Simulation summary

AM05 gives the Ni-Pt compound NiPt in P-6m2 (remark: doubtful: it includes the strain energy of another functional's geometry) a formation energy of 0.00 eV per atom. As measured, NiPt (P4/mmm) has a formation enthalpy of -19 kJ/mol (298 K, calorimetry).

LDA predicts that the (010) surface of NiCu5 in C2/m (7.5 Å film) (remark: doubtful) has a density of states within about 0.2 eV of the Fermi level of 0.454 states/eV per atom.

AM05 gives tantalum titanium zinc silicide (TaTi3Zn2Si2) in Fmm2 a formation energy of -0.42 eV per atom.

PBE gives a FeB-type SiTi(0 0 1) slab (10.0 Å film) a mean distance to the nearest neighbour of 2.468 Å, a distance between the film's outermost nuclei of 9.196 Å and a shortest distance between two atoms of 2.381 Å.

LDA predicts that Bi4S5Te in C2/m has a computed band gap of 0.51 eV.

MACE-MPA-0 (machine-learned potential) gives TiSiO4 in Cmmm a volume of 9.3 Å³ per atom.

HSE06 gives a sheet of ZrTiP2Cl2 in Pm (1 layer) (remark: doubtful) an ionization energy of 6.95 eV.

PBE+D3(BJ) gives an isolated sheet of NbS3SeW in Cm (2 layers) a density of states within about 0.2 eV of the Fermi level of 0.474 states/eV per atom.

r²SCAN gives an O2TeY2(1 0 0) slab in I4/mmm (7.8 Å film) (remark: doubtful: it includes the strain energy of another functional's geometry) a surface energy of 1.20 J/m².

r²SCAN predicts that an ordered RbCl0.5Br0.5(1 1 0) slab in P4/mmm (11.6 Å film) (remark: doubtful: it includes the strain energy of another functional's geometry) has a surface energy of 0.20 J/m².

r²SCAN gives a neutral vacancy on the Al sublattice in Ag-Al compound AgAl in Pmmn (under -1.2% of biaxial strain in the (010) plane, 32-atom cell) a density of states within about 0.4 eV of the Fermi level of 0.252 states/eV per atom.

LDA gives beta-GaSe in P63/mmc a volume of 23.8 Å³ per atom. In the lab, GaSe (P63/mmc) shows a volume of 24.13 Å³/atom (diffraction).

PBEsol gives a neutral native Si interstitial in ordered ZrGe0.5Si0.5O4 in I-4 (24-atom cell, from the pure elements) (remark: doubtful: it includes the strain energy of another functional's geometry) a formation energy of 3.92 eV.

PBE+SOC gives a Pd(0 0 1) slab in Fm-3m (9.8 Å film) a density of states within about 0.2 eV of the Fermi level of 2.054 states/eV per atom.

PBEsol gives the Ti-Ta compound TiTa2 in P-3m1 a density of states within about 0.2 eV of the Fermi level of 1.597 states/eV per atom.

PET-MAD-S 1.6 (machine-learned potential) gives the (001) surface of WMo2Si6 in C222 (6.6 Å film) a surface energy of 1.91 J/m².

PBE gives the Lu-Sc-Pt-Bi compound LuScPt2Bi2 in R3m (remark: without LO-TO splitting) a highest zone-center phonon of 207 cm⁻¹.

PBEsol gives PdSe2 in Pa-3 a lattice constant a of 6.151 Å, a density of 7.545 g/cm³, a mean distance to the nearest neighbour of 2.490 Å and a shortest distance between two atoms of 2.449 Å. In the lab, PdSe2 (distorted pyrite-type orthorhombic, Pbca) shows a density of 6.77 g/cm³.

MEAM (force field) gives CSi3 in P-4m2 (remark: doubtful: the cell and its end members may not have kept one structure) an energy of mixing from C and Si in the Fd-3m structure of 175.9 meV/atom.

PBEsol gives the (110) surface of TiAl in Pmmm (9.5 Å film) a work function of 4.36 eV.

PBE predicts that SnGeSeTe in R3m has a volume of 28.4 Å³ per atom.

PBEsol predicts that a D0a MoNi3(1 0 0) slab (4.2 Å film) has a mean distance to the nearest neighbour of 2.396 Å, a distance between the film's outermost nuclei of 2.156 Å and a shortest distance between two atoms of 2.373 Å.

MACE-MPA-0 (machine-learned potential) gives C substituting for N (site 1 of 2) in tantalum niobium nitride (TaNbN) in P31m (1 in 9) a substitution energy of 1.14 eV.

PBE predicts that C3GeO16Si4 in C2 has a mean distance from Ge to its 4 nearest neighbours of 1.742 Å and a mean distance from C to its 4 nearest neighbours of 1.394 Å.

PBEsol gives Cd3TeSe2 in Cm a mean distance from Te to its 4 nearest neighbours of 2.781 Å.

PBEsol gives ordered Sn0.25Ge0.375Si0.375 in P3m1 a computed gap between filled and empty levels of 0.000 eV.

optB88-vdW predicts that an isolated sheet of BrPV in P3m1 (3 layers) has a magnetic moment of 0.33 μB per atom.

PBE gives Cs2PbGeBr6 in I4/m a hole mass (harmonic mean over directions) of 0.158 m_e.

r²SCAN gives an ordered Ga0.5Al0.5Sb(0 1 0) slab in Pmc21 (7.5 Å film) an ionization energy of 4.93 eV.

r²SCAN gives GaSbTe3 in R3m a density of states within about 0.2 eV of the Fermi level of 0.266 states/eV per atom.

WC gives a (0001) slab of Ni-In compound Ni2In3 in P-3m1 (15.9 Å film) (remark: doubtful: it includes the strain energy of another functional's geometry) a surface energy of 1.21 J/m².

r²SCAN gives a neutral vacancy on the O sublattice (4-fold site) in ordered Sn0.5Si0.5O2 in Cmmm (24-atom cell, from the pure elements) a formation energy of 3.96 eV.